First-principles data

formula	symmetry	case	theory	remark	highest-frequency Γ mode without LO–TO splitting [cm^-1]	measured
YGaAlN3	Imm2	-	MACE-MPA-0 (machine-learned potential)	without LO-TO splitting	571	-
NiAs-type MoN	P63/mmc	at 5 GPa	PBE	without LO-TO splitting	623	-
Si5GeP8	Pm	-	PET-OMat-S (machine-learned potential)	without LO-TO splitting	532	-
C	R-3m	-1.6% biaxial strain in the (0001) plane	LDA	without LO-TO splitting	1709	unstrained C (diamond, Fd-3m): highest zone-centre phonon 1332 cm⁻¹ (single crystal, Raman)
TiSiO4	Cmmm	-2.25% biaxial strain in the (010) plane, other dimensions held	PET-OMat-S (machine-learned potential)	without LO-TO splitting	879	-
YCuNi4	Cmmm	-	PBE	without LO-TO splitting	326	-
greenockite (CdS)	-	-	PET-MAD-S 1.6+D3(BJ) (machine-learned potential)	without LO-TO splitting	306	CdS (F-43m): highest zone-centre phonon 246 cm⁻¹ (film, 4.1 nm, 100 K, in situ resonant Raman)
LaYO3	P-3m1	+1.2% biaxial strain in the (0001) plane	LDA	without LO-TO splitting	555	-
MgSnO2	P4mm	at 2 GPa	PET-OMat-S+D3(BJ) (machine-learned potential)	without LO-TO splitting	615	-
Na3Ag3O2I2	P-4m2	-	PBEsol	without LO-TO splitting	396	-
forsterite (Mg2SiO4)	Pnma	at 4.5 GPa	PBEsol	without LO-TO splitting	988	Mg2SiO4 (Pnma) at ambient pressure: highest zone-centre phonon 987 cm⁻¹ (single crystal, infrared reflectivity)
TaNbCN	P3m1	-	PET-OMat-S (machine-learned potential)	without LO-TO splitting	675	-
RuNbN2	P4/mmm	at 6 GPa	PET-MAD-S 1.6 (machine-learned potential)	without LO-TO splitting	440	-
PbClBr	P4/nmm	-	LDA	without LO-TO splitting	175	-
AlSb	P4/mmm	-	PBEsol	without LO-TO splitting	162	AlSb (F-43m): highest zone-centre phonon 319 cm⁻¹ (infrared reststrahlen reflectivity)
ZrSnSe4	-	nanosheet, +2.4% biaxial strain in its plane	PET-OMat-S (machine-learned potential)	without LO-TO splitting	234	-
rocksalt CaSe	-	-	r2SCAN	without LO-TO splitting	180	highest zone-centre phonon 168 cm⁻¹ (single crystal, infrared reflection)
MnFeCo3Ni3	P4mm	-	SevenNet-l3i5 (machine-learned potential)	without LO-TO splitting	257	-
RhAuBi4	I422	-	PBE	without LO-TO splitting	124	-
NbMo	Pm-3m	-	PBEsol	without LO-TO splitting	259	-
TiSn3S8	R-3m	on the lattice of ZrSn3S8	PBE	without LO-TO splitting	307	-
Li8PbGeO8	Amm2	-	SevenNet-0 (machine-learned potential)	without LO-TO splitting	660	-
SrAl2NbO6	I-42m	-	SevenNet-0 (machine-learned potential)	without LO-TO splitting	733	-
ZrSiS	P4/nmm	-	RPBE	without LO-TO splitting	337	highest zone-centre phonon 347 cm⁻¹ (tetragonal PbFCl-type, single crystal, 300 K, Raman spectroscopy)